When NbWS2Se2 (space group P3m1) is calculated with DFT (PBE) (remark: doubtful: it includes the strain energy of another functional's geometry), the enthalpy of formation is -0.80 eV/atom.

We ran PET-OMat-S (machine-learned potential) on ordered Co2Ge0.5Si0.5 (space group #187) and found that its volume per atom is 11.1 Å³ per atom.

We ran rev-vdW-DF2 on ordered Hf0.5Ti0.5O2 (space group #113) (under uniaxial strain of -1% in the [100] direction) and found that its volume per atom is 11.4 Å³ per atom.

When K2TeBr6 (space group Fm-3m) (at 2 GPa) is calculated with DFT-LDA, the hole conductivity effective mass (directional harmonic mean) is 0.979 mₑ.

We ran DFT (PBE) on NaAuTe (space group P63/mmc) (-0.5% uniaxial strain along [0001]) (remark: without LO-TO splitting) and found that its highest optical phonon frequency at Γ is 130 cm⁻¹.

When CsCl-type NiMn (under 10 GPa) is calculated with PET-OMat-S (machine-learned potential) (remark: without LO-TO splitting), the highest optical phonon frequency at Γ is 263 cm⁻¹.

We ran DFT (PBE) on AuBiO2 (space group #99) and found that its enthalpy of formation is -0.30 eV/atom.

In the lab, unstrained TaVO5 (Pnma) shows a volume of 16.19 Å³/atom (diffraction). We ran DFT (PBEsol) on TaVO5 (space group #11) (under uniaxial strain of -0.5% in the [100] direction) and found that its volume per atom is 12.8 Å³ per atom.